We ran DFT (PBE) on tetragonal Cs3RbCl4 (P4/mmm, No. 123) and found that its energy per atom referenced to the Cmmm-ordered phase with 33% unlike pairs is 0.392 meV/atom.
When rock-salt tin monophosphide (Fm-3m, No. 225) (-4.5% uniaxial deformation along [001]) is calculated with DFT (PBEsol) (remark: without LO-TO splitting), the highest phonon wavenumber at q = 0 (without LO–TO splitting) is 256 cm-1.
When trigonal InY2AlN4 (P3m1, No. 156) (ε_biax = -1% in the (0001) plane) is calculated with SCAN, the theoretical minimum vertical band gap is 1.504 eV.
When rhombohedral Sr3VMnO8 (R3m, No. 160) (+3% biaxial (0001) strain at constant perpendicular cell length) is calculated with LDA+U, the magnetic moment is 0.15 μB per atom.
When La2TiNbO7 (Ama2) is calculated with DFT (LDA), the magnetic moment is 0.09 μB per atom.
When cubic Ir3Pb (Pm-3m, No. 221) is calculated with AM05, the V/N is 15.9 A^3/atom.
When NiAg (R-3m) (+1% uniaxial strain along [0001]) is calculated with DFT (PBEsol), the ⟨ε⊥⟩ is -0.251 %.
We ran DFT (PBEsol) on trigonal CdHgTe2 (P3m1, No. 156) (under an applied pressure of 4 GPa) and found that its ΔV/V0 is -7.654 %.
We ran mBJ on ScGaAl6N8 (C2/m) (+1.5% biaxial strain in the (100) plane) and found that its directionally averaged hole effective mass (harmonic mean) is 0.577 m_e.
We ran optB88-vdW on tetragonal LiCuH2 (I-42d, No. 122) and found that its average electron effective mass is 0.63 m_e.
We ran HSEsol on trigonal ScGe2SbTe5 (P3m1, No. 156) (+1.5% biaxial (0001) strain at constant perpendicular cell length) and found that its theoretical minimum vertical band gap is 0.724 eV.
When tetragonal Sr2HfMnO6 (P4/mmm, No. 123) is calculated with DFT (PBEsol) (remark: not the ground state; doubtful), the density of electronic states g(E) within roughly 0.2 eV on either side of the Fermi level is 0.211 states/eV per atom and the spin polarization P close to the Fermi level is 76.68 %.
We ran DFT (LDA) on rhombohedral SnSi4 (R-3m, No. 166) (cell parameters taken from GeSi4) and found that its density of electronic states g(E) within roughly 0.2 eV on either side of the Fermi level is 0.079 states/eV per atom.
We ran PET-MAD-S 1.6 (machine-learned potential) on Ba2OI2 (Ibam) (-1.5% biaxial strain in the (001) plane) and found that its V/N is 35.5 A^3/atom.
When orthorhombic Fe2CoMnB2 (Fmm2, No. 42) is calculated with MACE-MPA-0 (machine-learned potential), the V/N is 8.8 A^3/atom.
When cubic Na2LiAlH6 (Fm-3m, No. 225) (-1% uniaxial deformation along [110]) is calculated with HSE06@PBE, the theoretical bandgap is 3.75 eV.
When hexagonal WMoCo6 (P-6m2, No. 187) (under an applied pressure of 20 GPa) is calculated with DFT (r2SCAN), the density of electronic states g(E) within roughly 0.2 eV on either side of the Fermi level is 0.548 states/eV per atom, the spin polarization P close to the Fermi level is -0.31 % and the maximum site-projected spin moment is 0.510 μB.
We ran DFT (PBE) on Ti2NBr (P-6m2) (-2% biaxial strain in the (0001) plane) and found that its density of electronic states g(E) within roughly 0.2 eV on either side of the Fermi level is 0.618 states/eV per atom, its average vF is 2.812 10⁵ m/s, its strain energy Es is 12.06 meV/atom and its average in-plane stress (tensile positive) is -7.222 GPa.
When SnSiO4 (Cmmm) is calculated with DFT (PBE), the bulk modulus B is 222 GPa.
We ran PBE+D3(BJ) on trigonal Sn2SSe2Te (P3m1, No. 156) (ε_biax = +2% in the (0001) plane) and found that its density of electronic states g(E) within roughly 0.2 eV on either side of the Fermi level is 0.223 states/eV per atom, its strain energy Es is 5.975 meV/atom and its average in-plane stress (tensile positive) is 1.765 GPa.
When AuAgSb (P4/nmm) is calculated with DFT (PBEsol), the ΔHf is 0.01 eV per atom.
We ran MACE-MPA-0 (machine-learned potential) on ZrSiO4 (F-43m) and found that its V/N is 24.1 A^3/atom. Measurements on ZrSiO4 (I41/amd) find a volume of 10.90 Å³/atom (diffraction).
When orthorhombic Bi2Al4O9 (Pbam, No. 55) (-1% uniaxial deformation along [010]) is calculated with DFT (PBE), the average electron effective mass is 0.59 m_e.
When rhombohedral magnesium cyanamide (MgCN2) (R-3m, No. 166) is calculated with DFT (PBEsol), the directionally averaged hole effective mass (harmonic mean) is 1.178 m_e.
When PtNi3GeSi3 (Pm) (-1% uniaxial strain along [100]) is calculated with DFT (r2SCAN), the longest Ni–neighbour distance in the first coordination sphere is 2.865 Å and the ⟨ε⊥⟩ is 0.321 %.
When trigonal HfSnSSe3 (P3m1, No. 156) (ε_biax = +3% in the (0001) plane) is calculated with PBE+D3(BJ), the strain energy Es is 17.55 meV/atom and the average in-plane stress (tensile positive) is 3.712 GPa.
We ran PBEsol+U on rhombohedral Rb3CuO2 (R-3c, No. 167) and found that its theoretical minimum vertical band gap is 1.672 eV.
When cubic stannic oxide (SnO2) (Fd-3m, No. 227) is calculated with LAK, the V/N is 29.2 A^3/atom. When SnO2 (P42/mnm) is measured, the volume is 11.92 Å³/atom (diffraction).
When tetragonal Pb2ZnTe3 (I4/mmm, No. 139) (under an applied pressure of 2 GPa) is calculated with DFT (r2SCAN), the cell length a is 4.463 Å, the c-axis lattice parameter is 18.22 Å, the density is 7.893 g/cm³, the mean nearest-neighbor separation is 2.876 Å, the min. Te–1NN distance is 2.711 Å and the longest Te–neighbour distance in the first coordination sphere is 3.155 Å.
We ran SevenNet-0 (machine-learned potential) on tetragonal Pb2BiTaO6 (I4/m, No. 87) and found that its lowest zone-centre optic mode frequency (negative when imaginary) is -121.9 cm-1.
When trigonal nickel metaphosphate (NiP2O6) (P-31m, No. 162) is calculated with HSE03 (remark: not the ground state), the magnetic moment is 0.22 μB per atom.
We ran DFT (PBEsol) on trigonal YInGa2O6 (P-3m1, No. 164) and found that its V/N is 11.9 A^3/atom.